DFT results

According to HSEsol, LaAg3O4 (Pm-3n, no. 223) has a volume of 13.8 Å³ per atom.
At the HSE06 level, B2 IrAl (Pm-3m) shows a volume of 13.3 Å³ per atom.
According to SG4, Hf2TiNi4Ge4 (Immm, no. 71) (+0.8% uniaxial strain along [010]) has a volume of 14.3 Å³ per atom.
According to SevenNet-0 (machine-learned potential), ordered Cd0.875Mg0.125Se0.125Te0.875 (R3m, no. 160) has a volume of 35.3 Å³ per atom.
At the r2SCAN+D3(BJ) level, ordered HfSnS2.5Se1.5 (P3m1, no. 156) shows a volume of 23.7 Å³ per atom.
At the LDA level, CrMn2Co (Fm-3m, no. 225) (+2.4% biaxial strain in the (110) plane) (remark: doubtful) shows a volume of 11.0 Å³ per atom.
According to PET-OMat-S (machine-learned potential), TbMnSb2 (P4/nmm) (-1.2% biaxial strain in the (001) plane) has a volume of 23.7 Å³ per atom.
At the HSE06 level, Al6N5Sb (R3, no. 146) shows a volume of 12.6 Å³ per atom.
At the PBEsol level, FrK2Ag3Sb2 (R-3m, no. 166) shows a volume of 31.8 Å³ per atom.
According to rVV10, C28H20F4N6 (P21/m) has a volume of 10.0 Å³ per atom. Experiment gives it a volume of 10.41 Å³/atom (300 K, diffraction).
According to r²SCAN, Sc2CO (R-3m) has a volume of 13.6 Å³ per atom.
At the r²SCAN level, PdAl2 (Fm-3m, no. 225) (at 8 GPa) shows a volume of 16.2 Å³ per atom.